Benchmark for BaZn2Si2 (I4/mmm)

### Lattice constant c
| source | value | notes |
|---|---|---|
| r²SCAN | 10.11 Å | calculated |
| GGA-PBEsol | 9.995 Å | calculated |
| measured | 10.2 Å | - |

### Lattice constant a
| source | value | notes |
|---|---|---|
| GGA-PBEsol | 4.441 Å | calculated |
| r²SCAN | 4.495 Å | calculated |
| measured | 4.5 Å | - |